Q: What does PET-OMat-S (machine-learned potential) give for Ba3W2O9 [R-3m]?
A: The K0 is 94 GPa.

Q: What does HSE give for Ba2Cu6In [P-3m1]?
A: The softest optical mode frequency at q = 0 (negative if unstable) is 47.40 cm^-1.

Q: What does r²SCAN give for CH4 [I-43m] (at 1 GPa)?
A: The calculated lowest direct bandgap is 8.685 eV.

Q: What does GGA-PBEsol give for Ni2AgCu3 [P4/mmm]?
A: The softest optical mode frequency at q = 0 (negative if unstable) is 89.96 cm^-1.

Q: What does DFT-LDA give for YGaN2 [P-3m1]?
A: The calculated lowest direct bandgap is 0.574 eV.

Task: estimate the r²SCAN+SOC result for Cr3Ge [Fm-3m].
Answer: net magnetic moment μ 0.50 Bohr magnetons per atom

Q: What does r²SCAN give for Zr2PdCu [P4/mmm] (uniaxially strained by +1% along [110])?
A: The average volume per atom is 17.9 A^3/atom.

Q: What does r²SCAN+D4 give for C11H20N2O3 [P1] (pressure: 2 GPa)?
A: The average volume per atom is 7.4 A^3/atom.
When C11H20N2O3 (P1) at ambient pressure is measured, the volume is 8.64 Å³/atom (298 K, diffraction).

Q: What does PET-OMat-S (machine-learned potential) give for In6P4AsSb [P3m1] (at 3 GPa)?
A: The average volume per atom is 27.1 A^3/atom.

Task: estimate the EAM (force field) result for ZrCu8 [I4/mmm].
Answer: average volume per atom 12.4 A^3/atom

Task: estimate the r²SCAN-L result for Ru5Si3 [Cmmm] (remark: doubtful: it includes the strain energy of another functional's geometry).
Answer: ΔHf -0.24 eV/atom

Task: estimate the GGA-PBEsol result for Ti5Al11 [P4mm].
Answer: electronic density of states near the Fermi level (within about 0.4 eV) 0.476 states/eV per atom

Task: estimate the HSE result for Rh3AgCu4 [Cm] (remark: doubtful: it includes the strain energy of another functional's geometry).
Answer: ΔHf 0.13 eV/atom

Task: estimate the HSE result for NaIn4I5 [R-3m].
Answer: a 4.872 Å, lattice constant c 60.88 Å, calculated density 4.445 g/cc, average nearest-neighbor distance 3.447 Å, shortest Na nearest-neighbour distance 3.318 Å and d_max from Na to its first coordination shell 3.318 Å

Q: What does SevenNet-l3i5 (machine-learned potential) give for CaPbSeO6 [P312] (remark: without LO-TO splitting)?
A: The ω_max(Γ) is 606 cm^-1.

Task: estimate the GGA-PBEsol result for HfRu4Zn2Ge [P4/mmm].
Answer: average volume per atom 14.0 A^3/atom

Q: What does SevenNet-0 (machine-learned potential) give for Ba3CdO4 [Amm2] (remark: without LO-TO splitting)?
A: The ω_max(Γ) is 366 cm^-1.

Q: What does r²SCAN give for BaPd2Sb2 [I4/mmm]?
A: The a is 4.739 Å, the lattice constant c is 11.13 Å, the calculated density is 7.891 g/cc, the average nearest-neighbor distance is 2.883 Å, the shortest Pd nearest-neighbour distance is 2.691 Å and the d_max from Pd to its first coordination shell is 2.691 Å.
In the lab, it shows a = 4.725, c = 10.772 Å (ThCr2Si2 type).

Task: estimate the PET-OMat-S (machine-learned potential) result for GeS2 [I-42d] (uniaxially strained by +1.5% along [001]).
Answer: average volume per atom 25.5 A^3/atom
Experimentally, unstrained GeS2 (I-42d) has a volume of 22.88 Å³/atom (diffraction).

Task: estimate the rev-vdW-DF2 result for K2O [R-3m] (remark: doubtful).
Answer: directionally averaged hole effective mass (harmonic mean) 6.986 m_e

Task: estimate the r²SCAN result for Mg3Y3Au2Cu [P-62m] (+2.4% biaxial strain parallel to (11-20)).
Answer: average volume per atom 22.7 A^3/atom

Task: estimate the GGA-PBEsol result for RhCo7 [P-6m2] (+2.4% equibiaxial strain in (11-20), other strain components zero).
Answer: electronic density of states near the Fermi level (within about 0.2 eV) 0.943 states/eV per atom, spin polarisation in the vicinity of the Fermi level -55.78 %, maximum local spin moment 1.778 μB, strain energy 20.77 meV/atom and mean in-plane stress (negative in compression) 12.10 GPa

Task: estimate the r²SCAN result for NiAu2CuSn2 [Immm].
Answer: average volume per atom 17.6 A^3/atom

Q: What does BEEF-vdW give for PtPdIr6Si4 [Pm]?
A: The electronic density of states near the Fermi level (within about 0.4 eV) is 0.509 states/eV per atom.